When a two-dimensional structure of MoSTe in No. 156 (2L) is calculated with DFT-LDA (remark: doubtful: the gap is so narrow that the bands may be crossed or inverted), the calculated band-gap energy is 0.08 eV.
We ran r2SCAN meta-GGA on ordered Mg0.8Zn0.2S (1 0 0) in No. 12 (t_film = 5.3 Å) and found that its calculated band-gap energy is 1.88 eV.
When ditantalum pentoxide (1 1 0) in No. 65 (t_film = 7.3 Å) is calculated with HSE06@PBE, the calculated band-gap energy is 4.67 eV. Experimentally, bulk Ta2O5 (phase not stated) has a band gap of 4.0 eV (approximate).
When a two-dimensional structure of α-germanium(II) selenide (2L) is calculated with HSE06@PBE, the calculated band-gap energy is 1.62 eV. In experiments on GeSe (Pnma), the band gap is 1.26 eV (nanostructure, 4 layers, diffuse reflectance).
We ran HSE06@PBE on ordered Hg0.5Zn0.5S (11-20) in No. 160 (t_film = 4.0 Å) and found that its calculated band-gap energy is 2.82 eV.
We ran HSE06@PBE on GaAl4Sb5 in Imm2 and found that its calculated band-gap energy is 1.49 eV. Experimentally, Al0.8Ga0.2Sb (alloy, F-43m) has a band gap of 1.49 eV (300 K, cast ingot, p-type 8.6e17 to 2.8e18 cm-3, optical).
When a two-dimensional structure of AuHO2 in No. 31 (layer count 1) is calculated with HSE06@PBE, the calculated band-gap energy is 2.98 eV.
We ran HSEsol on Cd2HgSeTe2 (11-20) in No. 156 (t_film = 6.8 Å) and found that its calculated band-gap energy is 1.89 eV.
When the (11-20) surface of CaIn2P2 in P63/mmc (6.0 Å film) is calculated with r²SCAN+D4, the calculated band-gap energy is 0.00 eV.
We ran rev-vdW-DF2 on bismuth sulphide in No. 12 and found that its calculated band-gap energy is 0.51 eV. Experimentally, Bi2S3 (orthorhombic, Pnma) has a band gap of 1.3 eV.
We ran LDA (VWN) on CoFe (1 0 0) in No. 65 (t_film = 5.6 Å) and found that its calculated band-gap energy is 0.00 eV. Experiment gives bulk CoFe (phase not stated) a band gap of 0 eV (metallic, no gap).
We ran HSE06 hybrid DFT on ordered Cs0.5Rb0.5SrCl3 in No. 38 and found that its calculated band-gap energy is 6.54 eV.
When rock-salt calcium monoselenide (0 0 1) (t_film = 5.9 Å) is calculated with GLLB-SC, the calculated band-gap energy is 4.79 eV. In experiments on bulk CaSe (NaCl type, Fm-3m), the band gap is 3.85 eV (single crystal, 2 K, indirect, X conduction band to Γ valence band).
When a two-dimensional structure of ordered Sb2Se0.5S2.5 in No. 8 (layer count 1) is calculated with PBE0@PBE, the calculated band-gap energy is 1.75 eV.
We ran PBE0@PBE on ordered Na0.5Li0.5Ta0.5Nb0.5O3 in No. 146 and found that its calculated band-gap energy is 6.87 eV.
We ran DFT (PBEsol) on FeGa3O6 in No. 146 and found that its calculated band-gap energy is 0.59 eV. Experiment gives Ga1.5Fe0.5O3 (alloy, C2/m) a band gap of 2.78 eV (film, doped, optical transmission).
We ran PBEsol0 on BiO2ScSe in No. 63 and found that its calculated band-gap energy is 2.37 eV.
We ran optB86b-vdW on CoGeNiSi (0 1 0) in No. 31 (t_film = 5.3 Å) and found that its calculated band-gap energy is 0.00 eV.
We ran PBE0 on rhombohedral BaTiO3 in R3m and found that its calculated band-gap energy is 4.81 eV. In experiments on BaTiO3 (tetragonal, P4mm), the band gap is 3.3 eV.
We ran DFT (PBE) on the (110) surface of zinc-blende AlAs in F-43m (8.1 Å film) and found that its calculated band-gap energy is 1.16 eV. Experimentally, bulk AlAs (F-43m) has a band gap of 2.16 eV (298 K).
When AlH3 in Fd-3m is calculated with LDA (VWN), the calculated band-gap energy is 2.76 eV. As measured, AlH3 (R-3c) has an optical gap of 3.72 eV (powder, UV-vis diffuse reflectance absorption edge).
We ran revPBE+D3(BJ) on ordered CuIn0.5Ga0.5O2 (10-10) in No. 164 (t_film = 13.6 Å) and found that its calculated band-gap energy is 0.37 eV.
We ran r2SCAN meta-GGA on Al3As4In3P2 in No. 21 and found that its calculated band-gap energy is 1.29 eV.
We ran r2SCAN meta-GGA on Cd6S3Se2Te (10-10) in No. 157 (t_film = 19.5 Å) and found that its calculated band-gap energy is 1.41 eV.